DFT results

According to DFT (PBEsol), the (001) surface plane of tetragonal lutetium lithium fluoride (d_slab = 10.5 Å) has an electron affinity χ of 2.00 eV.
According to r2SCAN meta-GGA, cadmium zinc sulfide (Cd2ZnS3) (P6_3mc) has a unit cell dimension a of 4.029 Å and a lattice parameter c of 20.00 Å.
According to HISS, the (101) surface plane of SrGa6 intermetallic (P4/nbm) (d_slab = 9.5 Å) (remark: doubtful: the cells may differ in a second way, such as a distortion that only some of them made, so their differences needn't come from the stated change) has a work function of 3.89 eV.
According to HSE06 hybrid DFT, neutral V_Ge (site 2 of 5) in Sn3Si3CGe5 (Cm) (36-atom cell, μi = μi(pure element)) (remark: doubtful: it includes the strain energy of another functional's geometry) has a formation enthalpy of 3.56 eV.
According to r2SCAN meta-GGA, the (110) surface plane of Sr4Mg3Al intermetallic (P4/mmm) (d_slab = 11.4 Å) has a mean nearest-neighbour distance of 3.416 Å, a separation of the film's two opposite outermost atomic planes of 9.192 Å and a minimum distance between any two atoms of 3.336 Å.
At the DFT (PBEsol) level, the (0001) surface plane of Ru4Rh3 intermetallic (P6_3/m) (d_slab = 6.4 Å) shows a near-Fermi-level density of states (DOS, window half-width ≈ 0.2 eV) of 1.625 states/eV per atom.
At the HSE06 hybrid DFT level, Fe6CoNi3 intermetallic (P4mm) shows a near-Fermi-level density of states (DOS, window half-width ≈ 0.4 eV) of 0.477 states/eV per atom, a spin polarisation in the vicinity of the Fermi level of -59.86 % and a largest local magnetic moment (spin contribution) of 3.203 Bohr magnetons.
At the r2SCAN meta-GGA level, ZrInAl2 intermetallic (I-4m2) shows a formation energy from the elements of -0.41 eV atom⁻¹.
At the r2SCAN meta-GGA level, the (101) surface plane of La5Ag4Cu intermetallic (P4/mmm) (d_slab = 14.5 Å) shows a mean nearest-neighbour distance of 3.058 Å, a separation of the film's two opposite outermost atomic planes of 13.88 Å and a minimum distance between any two atoms of 2.710 Å.
According to r2SCAN+D4, P_O (site 3 of 3) in MgSeO4 (magnesium selenate) (Pnma) (1/32 substitution) has a net spin magnetization integrated over the cell of 1 Bohr magnetons and a largest local magnetic moment (spin contribution) of 0.402 Bohr magnetons.
According to r2SCAN+rVV10, a vanadium substitutional on osmium in OsCl4 (osmium(IV) chloride) (Cmmm) (1/6 substitution) has a net spin magnetization integrated over the cell of 1 Bohr magnetons and a largest local magnetic moment (spin contribution) of 1.193 Bohr magnetons.
According to SevenNet-l3i5 (machine-learned potential), Pt2CoNi3Cu2Ru8 (I4mm) has a ΔH_mix relative to PtNi2CuRu4 (P4mm) and PtCo2CuRu4 (P4mm) of -0.086 meV atom⁻¹.
According to r2SCAN+D3(BJ)-ATM+SOC, neutral V_Ca in CaAu intermetallic (Cmcm) (supercell of 24 atoms) has a near-Fermi-level density of states (DOS, window half-width ≈ 0.4 eV) of 0.489 states/eV per atom.
Experimentally, InBr (Cmcm) has a = 4.46, b = 12.39, c = 4.73 Å (diffraction, on the paper's own axes). At the DFT (PBEsol) level, InBr (indium monobromide) (Cmcm) shows a unit cell dimension a of 4.466 Å, a b of 12.03 Å and a lattice parameter c of 4.500 Å.
According to HSE06 hybrid DFT, neutral Si_Bi (site 2 of 2) in La8SiBi5 (I-4) (supercell of 28 atoms) has a near-Fermi-level density of states (DOS, window half-width ≈ 0.4 eV) of 0.767 states/eV per atom.
According to DFT (PBEsol), the (100) surface plane of cadmium mercury telluride (CdHg2Te3) (I-4m2) (d_slab = 4.6 Å) has a surface formation energy of 0.17 J m⁻².
According to HSE06 hybrid DFT, Mg11MnB4N12 (Cm) (dopants close together) has a minimum distance between the two manganese atoms of 3.058 Å.
At the HSE06 hybrid DFT level, the (10-10) surface plane of Nb2RuAl3 intermetallic (P6_3/mmc) (d_slab = 13.4 Å) shows a near-Fermi-level density of states (DOS, window half-width ≈ 0.2 eV) of 0.501 states/eV per atom.
According to AM05, calcium bismuth antimonide (Ca8BiSb5) (I-4) has a near-Fermi-level density of states (DOS, window half-width ≈ 0.4 eV) of 0.584 states/eV per atom.
At the r2SCAN meta-GGA level, neutral V_F in niobium gallium fluoride (NbGaF6) (R-3) (supercell of 32 atoms) shows a net spin magnetization integrated over the cell of 1 Bohr magnetons and a largest local magnetic moment (spin contribution) of 0.440 Bohr magnetons.
In the lab, ZnSe (F-43m) shows a formation enthalpy of -163 kJ/mol (298 K). According to rMS-RPBEl, ZnSe (zinc monoselenide) (R3m) (remark: doubtful: it includes the strain energy of another functional's geometry) has a formation energy from the elements of -0.61 eV atom⁻¹.
At the HSE06 hybrid DFT level, neutral V_O in LiTiNO (Pmmn) (32-atom cell, μi = μi(pure element)) (remark: doubtful: it includes the strain energy of another functional's geometry) shows a formation enthalpy of 5.98 eV.
According to r2SCAN meta-GGA, the (001) surface plane of rubidium zinc iodide (RbZnI3) (C2/m) (d_slab = 17.5 Å) has a surface formation energy of 0.06 J m⁻².
According to SevenNet-0 (machine-learned potential), LaGa4Al intermetallic (Cmcm) has a mean atomic volume of 20.4 Å^3/atom.